Computed values

C₆H₆IAs (P2₁/m)
functional: r2SCAN-L
CBM effective mass: 1.55 m_0

Co₅Pd₄Ni (P3m1), ε_[11̄00] = -1%, uniaxial
functional: PBEsol
remark: doubtful
magnetic moment per atom: 1.08 μB/atom

IrN₂ (P2₁/c), +1% [010] uniaxial strain, lateral dimensions fixed
functional: r2SCAN
CBM effective mass: 1.50 m_0

Hf₂TaS₂Se₄ (P3m1), ε_[0001] = -1.6%, uniaxial
functional: vdW-DF-C09
density of states within about 0.2 eV of the Fermi energy: 0.310 states/eV per atom

L10 AuCu (P4/mmm)
functional: vdW-DF3-opt2
calculated band gap: 0.00 eV

Ca₂IrInO₆ (C2/m)
functional: MACE-MPA-0 (machine-learned potential)
remark: without LO-TO splitting
top zone-centre optical mode: 648 1/cm

LiYbRhSb (F4̄3m)
functional: PBEsol
magnetic moment per atom: 0.09 μB/atom

Cu₂HgGeS₂Te₂ (C2)
functional: MGGAC
calculated band gap: 0.53 eV

C₃₀H₁₂O₄ (P1̄)
functional: Hartree-Fock
calculated band gap: 6.63 eV
measured: C30H12O4 (P-1): optical gap = 2.2 eV (film, UV-vis absorption onset)

SrBPO5 (P3221), on the lattice of BaBPO5
functional: LC-ωPBE
calculated minimum direct band gap: 12.62 eV
median photon energy of the optical transitions: 21.04 eV

TaPd₉Ga₂ (I4/mmm), ordered, space group I4/mmm, 56% unlike pairs
functional: r2SCAN
cell volume per atom: 14.9 Å3/atom

C24F16N2 (P21/c)
functional: SevenNet-l3i5+D3(BJ) (machine-learned potential)
cell volume per atom: 12.1 Å3/atom

GePb₁₀C₃ (R3m)
functional: r2SCAN+rVV10
remark: doubtful: it includes the strain energy of another functional's geometry
ΔHf: 0.85 eV/atom

PtFeGe2O6 (Cmmm)
functional: r2SCAN
largest atomic spin magnetic moment: 3.640 Bohr magnetons

Hf6PbAs2 (P3)
functional: r2SCAN
mass density: 12.99 g cm⁻³
mean nearest-neighbour distance: 2.753 angstrom
lattice parameter a: 7.386 angstrom
cell length c: 7.729 angstrom
mean Pb-site bond distance (CN = 9): 2.939 angstrom

C₆H₁₄N₈NiO₂ (P2₁/c), pressure: 4 GPa
functional: r2SCANh
calculated minimum direct band gap: 2.465 eV

RuTeSe (P2/m)
functional: HSE06
calculated minimum direct band gap: 0.879 eV

Sc₄AgGa₂In (R3̄m), pressure: 12 GPa
functional: MACE-MPA-0 (machine-learned potential)
cell volume per atom: 17.9 Å3/atom

Mg₃LuTe₄ (Cmmm)
functional: PBEsol
density of states within about 0.2 eV of the Fermi energy: 0.353 states/eV per atom

MgGa₂HfO₆ (R3), ε_[0001] = -1.5%, uniaxial
functional: r2SCAN
calculated band gap: 4.48 eV

AgSbTe₂ (Amm2)
functional: HSE12
calculated band gap: 0.00 eV
measured: AgSbTe2 (alloy, Fm-3m): band gap = 0.3 eV (optical reflectance)

CaCdOS (P6₃mc), ε_[0001] = +1.5%, uniaxial
functional: LDA
hole conductivity effective mass (directional harmonic mean): 0.487 m_0

PbSiGe₆ (I4̄), -0.75% (110) biaxial strain
functional: PET-MAD-S 1.6 (machine-learned potential)
cell volume per atom: 24.3 Å3/atom

Li₄FeP₂ (Immm)
functional: HSE06
calculated band gap: 0.00 eV

PbZrO₃ (Amm2), ε_[001] = +0.75%, uniaxial
functional: AK13
CBM effective mass: 0.46 m_0

BiO₂ (C2/c), (100) in-plane biaxial strain of +3%, no out-of-plane cell relaxation
functional: HSE06
calculated minimum direct band gap: 2.373 eV
direction-averaged in-plane stress σip (positive for tension): 5.680 GPa
measured: unstrained BiO2 (monoclinic, C2/c): optical gap = 2.0 eV (powder, UV-Vis diffuse reflectance)

Na₂LaYSe₄ (P2/m)
functional: BLYP
hole conductivity effective mass (directional harmonic mean): 0.562 m_0

TaWMo₂S₈ (Cm), -1.2% (100) biaxial strain
functional: rev-vdW-DF2
cell volume per atom: 17.8 Å3/atom

YSc₂SnC (P4/mmm)
functional: PBEsol
remark: without LO-TO splitting
top zone-centre optical mode: 503 1/cm

PuGa₂ (P6/mmm), (112̄0) in-plane biaxial strain of +2.25%, no out-of-plane cell relaxation
functional: r2SCAN
magnetic moment per atom: 1.90 μB/atom

Mg₂La₂Sb₂As (I4/mmm)
functional: r2SCAN-L
density of states within about 0.2 eV of the Fermi energy: 0.410 states/eV per atom

C₁₂H₁₀I₂ZnN₂O₄ (P1̄)
functional: rVV10
remark: doubtful: the cell isn't fully relaxed
CBM effective mass: 2.93 m_0